Simulation summary

N2NbTa (Pc) by LMBJ (remark: doubtful) → harmonic mean of the directional hole effective masses 0.857 m₀
wurtzite CdTe, +1.5% shear strain between [0001] and [11-20] by r2SCANh → calculated electronic band gap 1.68 eV; vs experimental value: CdTe (P63mc): band gap = 1.47 eV (film, UV-Vis absorption)